Simulation summary

LDA run on BiCl₅ (P6₃/mmc, no. 194) finished: formation energy = -0.6 eV per atom
PBEsol run on Gd₆As₂P₃Te (C2/m, no. 12) finished: polycrystalline longitudinal sound velocity = 4.469 km/s, polycrystalline transverse sound velocity = 2.644 km/s, θ_D from elastic constants = 301.5 K
r²SCAN-L run on PtNiCu₃Al₅ (P4mm, no. 99) (remark: doubtful: it includes the strain energy of another functional's geometry) finished: formation energy = -0.4 eV per atom
r²SCAN+rVV10 run on Cr2N (P42/mnm) finished: mean atomic volume = 10 Å3/atom [experiment: Cr2N (P-31m): volume = 9.97 Å³/atom (diffraction)]
PET-OMAD-S (machine-learned potential) run on AgBiTe2 (R-3m), started as P-3m1 finished: formation energy = -0.1 eV per atom
MACE-MPA-0 (machine-learned potential) run on Ag₄Ni₅ (I4/mmm, no. 139) finished: lowest ω_opt(Γ) (< 0 if imaginary) = 49.95 cm-1
LDA run on IrRh₃Al₁₂ (Imm2, no. 44) finished: density of states within about 0.4 eV of the Fermi energy = 0.222 states/eV per atom
PBEsol run on Ba₃Ta₂CrO₉ (P3̄m1, no. 164), +2% uniaxial deformation along [0001], cell otherwise fixed finished: net magnetization = 0.1 μ_B/atom
r2SCAN run on PdCo2Pt5Ni2 (P2/m), -2% uniaxial strain along [100] finished: mean atomic volume = 14 Å3/atom
RPA@r²SCAN run on CrZnO₂ (R3̄m, no. 166) finished: formation energy = -1.6 eV per atom
HSE06 run on Cu3AgGa2Al2Te8 (C2) finished: mean atomic volume = 28 Å3/atom
r2SCAN run on Ti₄MoSe₈ (C2/m, no. 12) finished: density of states within about 0.4 eV of the Fermi energy = 0.506 states/eV per atom, spin polarization around the Fermi energy = -5.90 %, largest local spin magnetic moment μ_spin = 1.567 μ_B
r²SCAN+rVV10 run on YRhZn₄ (F4̄3m, no. 216) finished: conduction-band effective mass = 0.75 m0
N12 run on C₆ClI₂N₃O₆ (C2, no. 5) finished: computed smallest direct gap = 1.847 eV
LDA run on Ti₃Mo₁₃ (Amm2, no. 38) finished: density of states within about 0.4 eV of the Fermi energy = 0.661 states/eV per atom
r2SCAN run on BiTlF6 (Fm-3m) finished: hole effective mass m_h* harmonically averaged over directions = 0.746 m0
PBEsol run on Sr₂NbO₄ (I4/mmm, no. 139) finished: mean atomic volume = 14 Å3/atom
TASK run on C₃₆H₃₂O₄ (P1̄, no. 2), at p = 1 GPa finished: computed smallest direct gap = 3.982 eV
LDA run on Co₂Ni₂AgAl₅ (P2/m, no. 10), same cell size and shape as Co₂Ni₂CuAl₅ finished: net magnetization = 0.0 μ_B/atom
LDA run on Zr₃TeSeS₄, 2D sheet (remark: doubtful) finished: conduction-band effective mass = 0.39 m0
mBJ run on Sr₄Zr₃SnO₁₂ (P4/mmm, no. 123), at p = 2 GPa finished: hole effective mass m_h* harmonically averaged over directions = 1.596 m0
r²SCAN+D3(BJ) run on InTe (Fm-3m) finished: mean atomic volume = 29 Å3/atom [experiment: volume = 29.22 Å³/atom (diffraction)]
PBEsol run on MgZrHg (P4/nmm, no. 129) (remark: without LO-TO splitting) finished: top zone-centre optical mode = 227 cm-1
LAK run on ordered W₀.₇₅Mo₀.₂₅O₃ (Pmm2, no. 25) (remark: doubtful) finished: hole effective mass m_h* harmonically averaged over directions = 1.614 m0
LDA run on Pb2MgGeS4 (Pmm2) (remark: doubtful: the gap is so narrow that the bands may be crossed or inverted) finished: computed smallest direct gap = 0.099 eV
r2SCAN run on Mg₃Y₃PtCu₂ (P6̄2m, no. 189), at p = 2 GPa finished: density of states within about 0.2 eV of the Fermi energy = 0.941 states/eV per atom
rev-vdW-DF2 run on HfV2Se6 (C2/m), on the lattice of HfPt2Se6 finished: net magnetization = 0.3 μ_B/atom
PBEsol run on SrPtTl₆ (P4/mmm, no. 123) finished: mean atomic volume = 29 Å3/atom
HSE06 run on Ca₂LaAuSe₄ (Cmmm, no. 65) finished: formation energy = -1.7 eV per atom
PBEsol run on UCdO4 (Cmmm), +2.4% uniaxial strain along [001] finished: energy relative to the unstrained structure = 6.196 meV atom⁻¹, σ (uniaxial, tension positive) = 5.790 GPa
PBEsol run on BaCrO₄ (I4₁/a, no. 88), uniaxial strain ∥ [100]: -1.5% (remark: doubtful) finished: hole effective mass m_h* harmonically averaged over directions = 2.348 m0
r²SCAN+rVV10 run on ordered MoTe₁.₂₅S₀.₇₅ (Cm, no. 8) finished: mean atomic volume = 23 Å3/atom